## GeNi2Pt2Si3 (Pm), uniaxial strain ε = +1.5% along [010]
PBE results
density of electronic states g(E) within roughly 0.2 eV on either side of the Fermi level: 0.239 states/eV per atom

## Mn3GaN (Pm-3m), +1% biaxial strain in the (001) plane
PBE results
density of electronic states g(E) within roughly 0.2 eV on either side of the Fermi level: 0.743 states/eV per atom
electron spin polarization in an energy window around E_F: -29.22 %
highest spin moment of any atom: 1.066 μ_B
strain energy: 3.345 meV per atom
average in-plane stress (σ_xx + σ_yy)/2 (tensile > 0): 4.773 GPa
observed: unstrained Mn3GaN (cubic, Pm-3m): ordered moment 2.34 μB (for Mn, 4.2 K)

## Hf3TiN4 (Pm-3m)
PW91 results
density of electronic states g(E) within roughly 0.2 eV on either side of the Fermi level: 0.367 states/eV per atom

## C2Ti3 MXene (P63/mmc)
RPBE results
remark: doubtful
density of electronic states g(E) within roughly 0.2 eV on either side of the Fermi level: 0.286 states/eV per atom

## CHf2MoN2 (P3m1), -1.5% (0001) biaxial strain, out-of-plane dimension fixed
r2SCAN results
density of electronic states g(E) within roughly 0.2 eV on either side of the Fermi level: 0.324 states/eV per atom

## B2Ir3Nd (P6/mmm)
PBEsol results
density of electronic states g(E) within roughly 0.2 eV on either side of the Fermi level: 1.335 states/eV per atom
electron spin polarization in an energy window around E_F: 88.06 %
highest spin moment of any atom: 3.102 μ_B

## cubic SrVO3 (Pm-3m)
LDA results
density of electronic states g(E) within roughly 0.2 eV on either side of the Fermi level: 0.313 states/eV per atom
electron spin polarization in an energy window around E_F: 4.31 %

## L12 MnNi3
WC results
density of electronic states g(E) within roughly 0.2 eV on either side of the Fermi level: 1.049 states/eV per atom
electron spin polarization in an energy window around E_F: 8.50 %
highest spin moment of any atom: 3.004 μ_B
observed: ordered moment 3.15 μB (for Mn, atomically ordered alloy, approximate value)

## Cu3In5 (Pm), -0.5% equibiaxial strain in (001)
PBEsol results
density of electronic states g(E) within roughly 0.2 eV on either side of the Fermi level: 0.350 states/eV per atom
strain energy: 0.414 meV per atom
average in-plane stress (σ_xx + σ_yy)/2 (tensile > 0): -0.487 GPa

## Ca2MoNiSb4 (P-4m2), 6 GPa
revTPSS results
density of electronic states g(E) within roughly 0.2 eV on either side of the Fermi level: 0.478 states/eV per atom

## NbTa2 (P-3m1), at the lattice parameters of NbW2
revPBE results
density of electronic states g(E) within roughly 0.2 eV on either side of the Fermi level: 1.223 states/eV per atom

## WMn (R-3m)
PBE results
remark: not the ground state
density of electronic states g(E) within roughly 0.2 eV on either side of the Fermi level: 1.206 states/eV per atom
avg. Fermi velocity v_F: 3.829 10⁵ m/s
electron spin polarization in an energy window around E_F: 12.11 %
highest spin moment of any atom: 1.239 μ_B

## Nb2ReTi (P2/m)
r2SCAN+D3(BJ) results
density of electronic states g(E) within roughly 0.2 eV on either side of the Fermi level: 0.970 states/eV per atom

## GeSn (P3m1)
PBEsol results
density of electronic states g(E) within roughly 0.2 eV on either side of the Fermi level: 0.127 states/eV per atom

## Ti2VPtSi4 (Pm), at 4 GPa
r2SCAN+rVV10 results
density of electronic states g(E) within roughly 0.2 eV on either side of the Fermi level: 0.456 states/eV per atom

## FeNO2Sr (P4/mmm), +2% (001) biaxial strain, out-of-plane dimension fixed
PBE results
density of electronic states g(E) within roughly 0.2 eV on either side of the Fermi level: 0.472 states/eV per atom
electron spin polarization in an energy window around E_F: -12.09 %
highest spin moment of any atom: 2.104 μ_B
strain energy: 8.273 meV per atom
average in-plane stress (σ_xx + σ_yy)/2 (tensile > 0): 5.638 GPa

## B2HfV (Pmn21)
r2SCAN results
density of electronic states g(E) within roughly 0.2 eV on either side of the Fermi level: 0.399 states/eV per atom

## MoPt (P-6m2), -3% (0001) biaxial strain, out-of-plane dimension fixed
LDA results
density of electronic states g(E) within roughly 0.2 eV on either side of the Fermi level: 0.718 states/eV per atom
avg. Fermi velocity v_F: 6.079 10⁵ m/s

## B2 AuZn
PBE results
density of electronic states g(E) within roughly 0.2 eV on either side of the Fermi level: 0.237 states/eV per atom
avg. Fermi velocity v_F: 14.88 10⁵ m/s
VRH shear modulus G: 19.07 GPa
VRH-averaged elastic modulus E: 54.31 GPa
C11: 124.3 GPa
C12: 116.7 GPa
observed: C11 147.4 GPa (single crystal, experiment), C12 126.3 GPa (single crystal, ultrasonic pulse echo)

## CoSb2Te4, two-dimensional structure, biaxial in-plane strain ε = +1.5%
PBE results
density of electronic states g(E) within roughly 0.2 eV on either side of the Fermi level: 0.502 states/eV per atom
electron spin polarization in an energy window around E_F: 66.67 %
highest spin moment of any atom: 0.948 μ_B
strain energy: 3.384 meV per atom
average in-plane stress (tensile positive): 1.613 N/m

## Co2Fe3Mn (P4/mmm), at the lattice parameters of Fe3Co2Pt
LDA results
density of electronic states g(E) within roughly 0.2 eV on either side of the Fermi level: 0.873 states/eV per atom
electron spin polarization in an energy window around E_F: -5.09 %
highest spin moment of any atom: 2.842 μ_B

## C5NbTa4 (R-3m), uniaxial strain ε = -1% along [0001]
LDA (VWN) results
density of electronic states g(E) within roughly 0.2 eV on either side of the Fermi level: 0.357 states/eV per atom

## Au3Cd2 (C2/m), uniaxial strain ε = -0.5% along [010]
PBE results
density of electronic states g(E) within roughly 0.2 eV on either side of the Fermi level: 0.259 states/eV per atom

## Fe5Ni2Pt (Pm), 6 GPa
PBEsol results
density of electronic states g(E) within roughly 0.2 eV on either side of the Fermi level: 1.078 states/eV per atom
electron spin polarization in an energy window around E_F: -40.11 %
highest spin moment of any atom: 2.540 μ_B